First-principles data

Calculations on hexagonal KHgAs (space group P6_3/mmc, No. 194) with r²SCAN+rVV10 yield a density of 6.01 g/cc, an energy above the convex hull of competing phases of -40 meV per atom, a cohesive energy of the solid of 2.02 eV atom⁻¹ and a total density of states (TDOS) at EF of 0.03 per eV per atom.
With r²SCAN+rVV10, we obtain for tetragonal La2PdSe4 (space group I4/mmm, No. 139) a formation energy from the elements of -1.61 eV atom⁻¹.
With r²SCAN, we obtain for Mg2Cu3Al (space group R-3m) a formation energy from the elements of -0.23 eV atom⁻¹.
With r²SCAN, we obtain for orthorhombic LuPtAl (space group Pnma, No. 62) a net magnetic moment μ of 0.00 μB/atom.
Calculations on rhombohedral LaTh2O4N (space group R3m, No. 160) with r²SCAN yield a cell volume per atom of 15.8 A^3/atom.
Calculations on orthorhombic YMO with r²SCAN+U yield a largest atomic magnetic moment of 3.35 Bohr magnetons, a μ0M of 0.82 T and an energy of the lowest non-ferromagnetic order relative to the ferromagnetic state of 3 meV per magnetic atom. In the lab, it shows an ordered moment of 3.89 μB (for Mn, 1.7 K, neutron powder diffraction). In the lab, YMnO3 (hexagonal, P63cm) shows a saturation moment per atom of 0.04 μB (in a saturating field, average per Mn over oxygen-deficient strained film on Al2O3 with coexisting ferromagnetic and antiferromagnetic regions, SQUID magnetometry).
Calculations on tetragonal MnFe7C (space group I-4m2, No. 119) with r²SCAN yield a largest atomic magnetic moment of 3.43 Bohr magnetons, a μ0M of 2.36 T, a modulus of the electron spin polarization P(EF) of 36 % and an energy of the lowest non-ferromagnetic order relative to the ferromagnetic state of 30 meV per magnetic atom.
With r²SCAN, we obtain for orthorhombic BaMgSiS4 (space group I222, No. 23) a formation energy from the elements of -1.58 eV atom⁻¹.
With r²SCAN, we obtain for antiperovskite Cr3GaN (space group Pm-3m, No. 221) (non-spin-polarized) a compression modulus of 258 GPa.
Calculations on NiMoF6 (space group R-3) with r²SCAN+U yield a cell volume per atom of 12.9 A^3/atom.
Calculations on triclinic anhydrous lithium hydroxide (space group P1, No. 1) with r²SCAN+rVV10 yield a cell volume per atom of 7.6 A^3/atom. When LiOH (P4/nmm) is measured, the volume is 9.08 Å³/atom (diffraction).
Calculations on Ni3S4 (space group Fd-3m) with PBEsol yield a cell volume per atom of 14.4 A^3/atom. Measurements on Ni3S4 (Fd-3m) find a volume of 16.05 Å³/atom (diffraction).
Calculations on CrWO4 (space group Immm) with r²SCAN yield a calculated E_gap of 0.91 eV.
With DD-r²SCANH with spin-orbit coupling, we obtain for trigonal LaTiBO5 (space group P3_1, No. 144) a calculated E_gap of 5.97 eV.
Calculations on Ni8O9 (space group P-31m) with r²SCAN+U (remark: the magnetic order is undecided) yield a net magnetic moment μ of 0.35 μB/atom.
With PBEsol+DMFT at 600 K, paramagnetic, we obtain for tetragonal CrCl (space group I-4m2, No. 119) (double counting: following, kelvin: 600) a paramagnetic DFT+DMFT gap of 1.6 eV, a DMFT long-time local moment along one axis in the paramagnetic state, maximum over sites of 4.8 Bohr magnetons and a largest unscreened (instantaneous) local moment along one axis within DMFT of 4.84 Bohr magnetons.
With r²SCAN, we obtain for cubic MgZn (space group Pm-3m, No. 221) a net magnetic moment μ of 0.00 μB/atom.
Calculations on tetragonal Cs2BiInI6 (space group I4/m, No. 87) with r²SCAN yield a net magnetic moment μ of 0.00 μB/atom.
With PBE, we obtain for cubic VOsIrZn (space group F-43m, No. 216) a density of 15.01 g/cc, an energy above the convex hull of competing phases of 54 meV per atom, a cohesive energy of the solid of 5.80 eV atom⁻¹ and a total density of states (TDOS) at EF of 0.22 per eV per atom.
Calculations on Ba4CaTl2Sb (space group I4/mcm) with r²SCAN+rVV10 yield a net magnetic moment μ of 0.12 μB/atom.
Calculations on triclinic dibromogermane (space group P1, No. 1) with r²SCAN+D4 yield a calculated smallest valence-to-conduction band separation at the same k-point of 3.89 eV.
With r²SCAN, we obtain for tetragonal KMgSn (space group P4/nmm, No. 129) a shear modulus G of 10 GPa and an elastic modulus (E) of 26 GPa.
With r²SCAN+rVV10, we obtain for tetragonal NaLiCl2 (space group P-4n2, No. 118) a calculated E_gap of 5.95 eV.
Calculations on orthorhombic SbHCl2 (space group Pnma, No. 62) with r²SCAN+D4 yield a formation energy from the elements of -0.63 eV atom⁻¹.
With HSE06, we obtain for monoclinic Na2LuYO4 (space group C2/c, No. 15) a calculated E_gap of 5.73 eV.
Calculations on orthorhombic CuAuIBr (space group Cmme, No. 67) with r²SCAN+D3 yield a net magnetic moment μ of 0.00 μB/atom.
With HSE06, we obtain for tetragonal trilithium arsenate (space group I-42m, No. 121) a calculated E_gap of 6.49 eV.
Calculations on orthorhombic LaEuO2Se (space group Cmcm, No. 63) with PBE yield a formation energy from the elements of -2.78 eV atom⁻¹.
Calculations on ScPd (space group Pm-3m) with PBE yield a cell volume per atom of 18.2 A^3/atom. In the lab, ScPd (Pm-3m) shows a volume of 17.69 Å³/atom (diffraction).
With HSE06, we obtain for ZnIn2S4 (space group P3m1) a calculated E_gap of 1.07 eV. In experiments on ZnIn2S4 (hexagonal, P63mc), the band gap is 2.4 eV (powder, UV-vis diffuse reflectance).
Calculations on orthorhombic TaBS4 (space group I222, No. 23) with r²SCAN+rVV10 yield a cell volume per atom of 23.4 A^3/atom.
With r²SCAN+rVV10, we obtain for cubic Rb2LiAlF6 (space group Fm-3m, No. 225) a density of 4.11 g/cc, an energy above the convex hull of competing phases of 17 meV per atom and a cohesive energy of the solid of 4.74 eV atom⁻¹.